Simulation summary

| Formula | Symmetry | Case | experimental value | Theory | Remark | Result |
|---|---|---|---|---|---|---|
| SrAl2ZrO6 | R32 | - | - | DFT-PBEsol | - | lattice parameter a 5.269 Å; unit cell dimension c 12.77 Å; mass density 5.334 g/cm^3; average nearest-neighbor distance 1.959 Å; shortest Al nearest-neighbour distance 1.857 Å; first-shell Al bond distance (max.) 1.964 Å |
| TaMoS2Te2 | P3m1 | +2.4% equibiaxial strain in (0001) | - | PBE+D3(BJ) | - | lattice parameter a 3.472 Å; unit cell dimension c 12.63 Å; mass density 7.511 g/cm^3; average nearest-neighbor distance 2.562 Å; shortest Mo nearest-neighbour distance 2.451 Å; first-shell Mo bond distance (max.) 2.734 Å |
| ZnTe | F-43m | - | a = 6.09 Å (zincblende, 300 K), density 5.7 g/cm³ (300 K) | DFT-PBE | - | lattice parameter a 6.167 Å; mass density 5.465 g/cm^3; average nearest-neighbor distance 2.670 Å |
| coesite (SiO2) | C2/c | +2.25% biaxial strain in the (001) plane | SiO2 (coesite, C2/c): a = 7.143, c = 12.36 Å (296 K, monoclinic setting with gamma = 120 deg, X-ray diffraction, on the paper's own axes); unstrained SiO2 (α tridymite, C2/c): density 2270 kg/m³ | DFT-r2SCAN | - | lattice parameter a 7.312 Å; unit-cell parameter b 12.68 Å; unit cell dimension c 7.120 Å; mass density 2.807 g/cm^3; average nearest-neighbor distance 1.619 Å; shortest Si nearest-neighbour distance 1.614 Å |
| HfZr3O8 | P-4m2 | - | - | DFT-PBE | - | lattice parameter a 3.614 Å; unit cell dimension c 10.54 Å; mass density 7.002 g/cm^3; average nearest-neighbor distance 2.076 Å |
| LaAgTi2O6 | P4/mmm | - | - | DFT-PBE | - | lattice parameter a 3.892 Å; unit cell dimension c 7.904 Å; mass density 6.082 g/cm^3; average nearest-neighbor distance 2.102 Å; shortest Ag nearest-neighbour distance 2.752 Å; first-shell Ag bond distance (max.) 2.892 Å |
| YGa2AlP4 | Cm | at 1.5 GPa | - | DFT-PBEsol | - | lattice parameter a 13.38 Å; unit-cell parameter b 3.918 Å; unit cell dimension c 6.830 Å; mass density 3.561 g/cm^3; average nearest-neighbor distance 2.385 Å; average of the 4 shortest interatomic distances from the Y site 2.632 Å |
| Ga3AlAsSb3 | P3m1 | - | - | DFT-PBE | - | lattice parameter a 4.307 Å; unit cell dimension c 14.20 Å; mass density 4.923 g/cm^3; average nearest-neighbor distance 2.615 Å; shortest Sb nearest-neighbour distance 2.660 Å; first-shell Sb bond distance (max.) 2.705 Å |
| PtPdSi2 | Pmn21 | - | - | DFT-r2SCAN | - | lattice parameter a 3.563 Å; unit-cell parameter b 5.580 Å; unit cell dimension c 6.014 Å; mass density 9.934 g/cm^3; average nearest-neighbor distance 2.424 Å; shortest Pd nearest-neighbour distance 2.413 Å |
| PbCaSn2O6 | P4/mmm | 4 GPa | - | DFT-PBE | - | lattice parameter a 4.060 Å; unit cell dimension c 8.124 Å; mass density 7.199 g/cm^3; average nearest-neighbor distance 2.190 Å; shortest Sn nearest-neighbour distance 2.011 Å; first-shell Sn bond distance (max.) 2.051 Å |
| TaNbCo6 | P4/mmm | - | - | DFT-PBE | - | lattice parameter a 3.631 Å; unit cell dimension c 7.263 Å; mass density 10.88 g/cm^3; average nearest-neighbor distance 2.567 Å; shortest Nb nearest-neighbour distance 2.566 Å; first-shell Nb bond distance (max.) 2.568 Å |
| CoNi3Ge2Si2 | Pm | - | - | DFT-PBEsol | - | lattice parameter a 5.238 Å; unit-cell parameter b 3.299 Å; unit cell dimension c 5.717 Å; mass density 7.336 g/cm^3; average nearest-neighbor distance 2.282 Å; conventional unit-cell parameter β 90.03 deg |
| hR3-CaSi2 | - | initialized in form 1 of R-3m | a = 3.825, c = 15.882 Å (3-layer polytype, powder X-ray diffraction); CaSi2 (C12, R-3m): density 2.5 g/cm³ | DFT-PBEsol | - | lattice parameter a 3.811 Å; unit cell dimension c 15.68 Å; mass density 2.430 g/cm^3; average nearest-neighbor distance 2.624 Å; minimum distance from Ca to any other atom 3.061 Å |
| RbK2FeO3 | C2/m | - | - | PBE+U | - | lattice parameter a 7.488 Å; unit-cell parameter b 11.30 Å; unit cell dimension c 6.670 Å; conventional unit-cell parameter β 103.0 deg |
| Cs2TlBiBr6 | Fm-3m | - | - | DFT-PBE | - | lattice parameter a 12.10 Å; mass density 4.348 g/cm^3; average nearest-neighbor distance 3.187 Å |
| Co2PtNiSi4 | Pm | -1% equibiaxial strain in (001) | - | DFT-PBEsol | - | lattice parameter a 5.107 Å; unit-cell parameter b 3.300 Å; unit cell dimension c 5.819 Å; mass density 8.196 g/cm^3; average nearest-neighbor distance 2.275 Å; shortest Pt nearest-neighbour distance 2.368 Å |
| KScCuO3 | Imm2 | - | - | DFT-PBEsol | - | lattice parameter a 3.207 Å; unit-cell parameter b 3.894 Å; unit cell dimension c 11.62 Å; mass density 4.475 g/cm^3; average nearest-neighbor distance 1.988 Å |
| beta-Sn3N4 | - | - | Sn3N4 (γ, spinel, Fd-3m): density 7.42 g/cm³ | DFT-PBEsol | - | lattice parameter a 8.831 Å; unit cell dimension c 3.436 Å; mass density 5.898 g/cm^3; average nearest-neighbor distance 2.030 Å; shortest Sn nearest-neighbour distance 2.025 Å; first-shell Sn bond distance (max.) 2.063 Å |
| ScGaO3 | P63/mmc | +2% uniaxial deformation along [0001] | - | DFT-PBEsol | - | lattice parameter a 3.270 Å; unit cell dimension c 11.97 Å; mass density 4.875 g/cm^3; average nearest-neighbor distance 1.977 Å; shortest Sc nearest-neighbour distance 2.140 Å; first-shell Sc bond distance (max.) 2.140 Å |
| CdI2 | - | sheet | - | DFT-PBE | - | lattice parameter a 4.325 Å; average nearest-neighbor distance 3.032 Å; thickness d from the bottommost to the topmost atom 3.438 Å |
| TaNbV2N4 | Pmm2 | - | - | DFT-PBEsol | - | lattice parameter a 2.848 Å; unit-cell parameter b 5.498 Å; unit cell dimension c 4.900 Å; mass density 9.344 g/cm^3; average nearest-neighbor distance 2.119 Å; shortest N nearest-neighbour distance 2.116 Å |
| AuAg9In2 | Cmmm | -1.2% equibiaxial strain in (001) | - | DFT-PBE | - | lattice parameter a 5.870 Å; unit-cell parameter b 17.62 Å; unit cell dimension c 4.276 Å; mass density 10.49 g/cm^3; average nearest-neighbor distance 2.907 Å; shortest Au nearest-neighbour distance 2.909 Å |
| GeBi2Sb2Te7 | P3m1 | - | - | rev-vdW-DF2 | - | lattice parameter a 4.346 Å; unit cell dimension c 23.83 Å; mass density 6.931 g/cm^3; average nearest-neighbor distance 3.055 Å; shortest Sb nearest-neighbour distance 3.032 Å; first-shell Sb bond distance (max.) 3.198 Å |
| Li2MnCoAs2 | P-4m2 | - | - | DFT-PBE | doubtful | lattice parameter a 3.816 Å; unit cell dimension c 6.255 Å; mass density 5.061 g/cm^3; average nearest-neighbor distance 2.502 Å; shortest Co nearest-neighbour distance 2.409 Å; first-shell Co bond distance (max.) 2.835 Å |
| rock-salt NbN | - | - | a = 4.39 Å (cubic, 298 K), density 8.47 g/cm³ (fcc) | DFT-r2SCAN | - | lattice parameter a 4.411 Å; mass density 8.273 g/cm^3; average nearest-neighbor distance 2.206 Å |
| Sr2ZrO4 | Pbam | -1% equibiaxial strain in (010) | - | DFT-PBE | - | lattice parameter a 6.028 Å; unit-cell parameter b 10.47 Å; unit cell dimension c 3.370 Å; mass density 5.162 g/cm^3; average nearest-neighbor distance 2.230 Å; shortest Sr nearest-neighbour distance 2.492 Å |
| AlB3N4 | P-6m2 | - | - | rev-vdW-DF2 | - | lattice parameter a 2.635 Å; unit cell dimension c 26.86 Å; mass density 2.374 g/cm^3; average nearest-neighbor distance 1.559 Å; shortest B nearest-neighbour distance 1.521 Å; first-shell B bond distance (max.) 1.521 Å |
| BVC2 | P63mc | - | - | DFT-PBEsol | - | lattice parameter a 2.931 Å; unit cell dimension c 9.447 Å; mass density 4.054 g/cm^3; average nearest-neighbor distance 1.728 Å |
| NaAuZnO2 | I4mm | 7.5 GPa | - | DFT-PBEsol | - | lattice parameter a 3.276 Å; unit cell dimension c 12.06 Å; mass density 8.147 g/cm^3; average nearest-neighbor distance 1.971 Å; average of the 5 shortest interatomic distances from the Au site 2.357 Å |
| AgIn4AuSn4 | C2 | +2.4% equibiaxial strain in (010) | - | DFT-PBEsol | - | lattice parameter a 6.579 Å; unit-cell parameter b 11.46 Å; unit cell dimension c 6.516 Å; mass density 8.374 g/cm^3; average nearest-neighbor distance 2.837 Å; shortest Ag nearest-neighbour distance 2.838 Å |
| Sr2Fe2As3 | C2/m | - | - | DFT-PBE | - | lattice parameter a 16.11 Å; unit-cell parameter b 4.105 Å; unit cell dimension c 11.78 Å; conventional unit-cell parameter β 124.0 deg |
| Mg2HgSeTe2 | I-4m2 | +2.4% equibiaxial strain in (001) | - | DFT-PBEsol | - | lattice parameter a 4.613 Å; unit cell dimension c 17.69 Å; mass density 5.147 g/cm^3; average nearest-neighbor distance 2.708 Å; shortest Hg nearest-neighbour distance 2.821 Å; first-shell Hg bond distance (max.) 2.821 Å |